Simulation summary

With PBE, we obtain for hexagonal close-packed lanthanum (initial structure: hcp) a DOS near E_F (about ±0.2 eV) of 2.035 states/eV per atom, a ⟨v_F⟩ of 3.260 10⁵ m/s and an E − E_bcc of -97.55 meV per atom. With rigid-ion Morse (force field), we obtain for Sr2CaTi2O7 [I4mm] (+0.75% shear strain between [001] and [110]) an E_strain of 0.146 meV per atom and a tangential stress of 0.493 GPa. Calculations on B2 ruthenium monosilicide ((001) biaxial strain, ε_∥ = +2%, ε_⊥ = 0) with PBEsol yield a lowest zone-center optical phonon frequency (negative if imaginary) of 204.5 cm^-1. Calculations on a 2D sheet of CrI6V with r2SCAN yield an electron affinity (EA) of 5.4 eV. Calculations on WC-type niobium nitride (under uniaxial strain of +1% in the [0001] direction, other dimensions fixed) with r2SCAN (remark: without LO-TO splitting) yield a top zone-centre optical mode of 514 cm^-1. Calculations on Pt2Se4Te2V [C2/m, #12] (+1.6% uniaxial strain parallel to [010]) with vdW-DF yield a DOS near E_F (about ±0.2 eV) of 0.557 states/eV per atom, a spin polarization near E_F of 61.80 % and a max. atomic spin moment m_s of 1.703 Bohr magnetons. Calculations on CdGaMg [I-4m2, #119] with SevenNet-0 (machine-learned potential) yield a formation enthalpy of 0.1 eV atom⁻¹. Calculations on CdPb4Se3Te2 [Cm, #8] with PBE yield a formation enthalpy of -0.5 eV atom⁻¹. Calculations on CrN2Ta [R-3m, #166] with LAK yield a magnetization M of 0.5 μB per atom. Calculations on Th2Zn [I4/mcm, #140] with r2SCAN yield an a of 7.656 Å, a lattice parameter c of 5.509 Å, a calculated density of 10.89 g cm⁻³ and a mean nearest-neighbor separation of 3.049 Å. When it is measured, a = 7.6 Å. Calculations on CGe3Si6Sn2 [P1, #1] with PBEsol yield a longest C bond length in the first coordination shell of 2.072 Å. Calculations on ordered Ta0.5Nb0.5O2 [Cmmm, #65] with PBE yield a volume per atom of 12 A^3/atom.